Simulation summary

r2SCAN+rVV10 run on triclinic Ti2O3(C2O4) (space group No. 2) finished: net magnetization = 0.0 μ_B/atom
PBEsol, harmonic run on CsNaS (space group P4/nmm), element: Na finished: lowest Γ-point optical phonon frequency (PBEsol, negative if imaginary) = 53 cm^-1, GGA-PBEsol frequency of the top Gamma-point phonon excluding the LO shift = 215 cm^-1, PBEsol frequency of the softest cell-doubling mode (negative values denote imaginary modes) = 31 cm^-1, most negative imaginary-mode wavenumber calculated with the PBEsol functional (0 if none) = 0 cm^-1, maximum lattice vibrational frequency at the PBEsol level = 258 cm^-1, ⟨ω_ph⟩ from PBEsol = 126 cm^-1
r2SCAN meta-GGA run on orthorhombic Au2HgTl2Bi (space group No. 42) finished: crystal density = 13.42 g/cc, energy relative to competing phases = 49 meV per atom, E_coh = 2.29 eV atom⁻¹, electronic DOS g(E_F) = 0.42 per eV per atom
DFT (PBE) run on tetragonal BaGa2Si2 (space group No. 139) finished: net magnetization = 0.0 μ_B/atom
PBEsol with the coupling to phonons run on rhombohedral TiWC2 (space group No. 166) finished: electronic specific heat coefficient γ = 5.05 mJ/(mol K²)
r2SCAN meta-GGA run on rhombohedral CaZrAl4 (space group No. 166) finished: crystal density = 3.46 g/cc, energy relative to competing phases = 32 meV per atom, E_coh = 4.14 eV atom⁻¹, electronic DOS g(E_F) = 0.49 per eV per atom
r2SCAN meta-GGA run on rhombohedral NiP2 (space group No. 148) finished: electronic dielectric constant = 24.73, lowest optical phonon frequency = 98 cm^-1, highest zone-centre phonon wavenumber with the longitudinal-optical (LO) correction = 447 cm^-1, greatest of the three principal refractive indices = 5.44, ⟨Z*⟩(Ni) = -1.96 e
r2SCAN+rVV10 run on cubic CsCrI3 (space group No. 221) finished: ΔH_f = -1.1 eV atom⁻¹
strained cells' levels (r2SCAN, without spin-orbit coupling) run on monoclinic Na2ZrS3 (space group No. 12), temperature: 300, bands: hse06, carriers: holes, doping: 19 finished: DP constant for holes = 1.8 eV
r2SCAN+rVV10 run on Hf2NBr2 (space group P-3m1) finished: ΔH_f = -1.5 eV atom⁻¹
HSE06 hybrid DFT run on BaCaGe (space group Pnma) finished: calculated E_g^dir = 0.66 eV
r2SCAN meta-GGA run on monoclinic Li2ZrF6 (space group No. 15) finished: cell volume per atom = 10 Å3/atom [experiment: Li2ZrF6 (P-31m): volume 11.12 Å³/atom (diffraction)]
HSE06 hybrid DFT run on Li4MoO5 (space group P-1) finished: calculated E_g^dir = 4.40 eV, crystal density = 3.84 g/cc, energy relative to competing phases = 27 meV per atom
r2SCAN meta-GGA run on cubic LiCrO2 (space group No. 227) finished: cell volume per atom = 9 Å3/atom [experiment: LiCrO2 (R-3m): volume 8.76 Å³/atom (diffraction)]
r2SCAN+D4 run on rhombohedral Bi2SeS2 (space group No. 166) finished: ΔH_f = -0.4 eV atom⁻¹
r2SCAN+rVV10 run on rhombohedral BaMg2NiH8 (space group No. 166) finished: calculated E_g^dir = 0.52 eV
r2SCAN+rVV10 run on tetragonal NaBCl4 (space group No. 121) finished: calculated E_g^dir = 6.00 eV
r2SCAN meta-GGA run on cubic MgPt7 (space group No. 225) finished: electrical resistivity due to phonon scattering at 300 K in the direction of highest conductivity, calculated with r²SCAN = 11.42 μΩ-cm
r2SCAN+D4 run on orthorhombic SbSeI (space group No. 62) finished: cell volume per atom = 32 Å3/atom [experiment: volume 31.15 Å³/atom (diffraction)]
r2SCAN, of the electrons alone, at long wavelengths run on triclinic WO(SeO3)2 (space group No. 1) finished: optical anisotropy Δn = 0.502, refr. index = 2.140
r2SCAN+rVV10 run on monoclinic SrSc2Te4 (space group No. 10) finished: electron density-of-states effective mass = 0.75 m_e, effective electron mass m_n* in the direction of lowest mass = 0.30 m_e, m*_e along the heaviest axis = 4.14 m_e, interband spacing to the next-higher band at the electron band edge = 0.83 eV, m*_DOS,h = 0.43 m_e, effective hole mass m_h* along the direction of smallest mass = 0.17 m_e
r2SCAN meta-GGA run on antiperovskite Co3ZnN finished: crystal density = 8.27 g/cc, energy relative to competing phases = -31 meV per atom, E_coh = 4.14 eV atom⁻¹, electronic DOS g(E_F) = 0.50 per eV per atom
DD-r2SCANH with spin-orbit coupling run on orthorhombic CsBrF4 (space group No. 71) finished: calculated bandgap energy = 7.5 eV
r2SCAN meta-GGA run on monoclinic KNa2Li(SO4)2 (space group No. 15) finished: net magnetization = 0.0 μ_B/atom
r2SCAN meta-GGA run on Th3PdBe2Al3 (space group P-62m) finished: cell volume per atom = 20 Å3/atom
r2SCAN meta-GGA run on KHg(CN)2I (space group Cmcm) finished: electronic dielectric constant = 3.38
DFT (PBEsol) run on KNb3O7 (space group I-4m2), wavelength: 633, thickness: 200 finished: a* = 32, b* = -8, chroma C* = 33, solar absorptance α_s (flat surface) = 54 %, daylight transmittance at a film thickness of 200 nm = 25 %, spectral width of the hyperbolic region = 0.82 eV
linear response in PBEsol run on hexagonal CaCu5 (space group No. 191) finished: λ_ep = 0.20
r2SCAN meta-GGA run on LuTaO4 (space group I41/a) finished: frequency of the highest optical mode at q = 0 neglecting LO–TO splitting = 816 cm^-1, Raman shift of the strongest line from 120 to 400 cm⁻¹ = 325 cm^-1, differential Raman cross-section per unit volume of the most intense peak between 120 and 400 cm⁻¹ = 180.1 10⁻⁹ per cm and steradian, total Raman scattering efficiency in the 120–400 cm⁻¹ range (excluding LO modes) = 458.0 10⁻⁹ per cm and steradian, integrated intensity of the strongest Raman peak between 120 and 400 cm⁻¹ relative to the total above 50 cm⁻¹ (LO modes excluded) = 17 %
r2SCAN meta-GGA run on Tl3BS3 (space group P21/m) finished: cell volume per atom = 26 Å3/atom [experiment: volume 24.98 Å³/atom (diffraction)]
r2SCAN+rVV10 run on tetragonal NaHgCl (space group No. 129) finished: crystal density = 5.86 g/cc, energy relative to competing phases = 149 meV per atom, E_coh = 2.34 eV atom⁻¹, electronic DOS g(E_F) = 0.11 per eV per atom
r2SCAN meta-GGA run on tetragonal NaRuAs (space group No. 129) finished: ρ(300 K) for 8 nm × 8 nm wire from r2SCAN = 33.4 μΩ-cm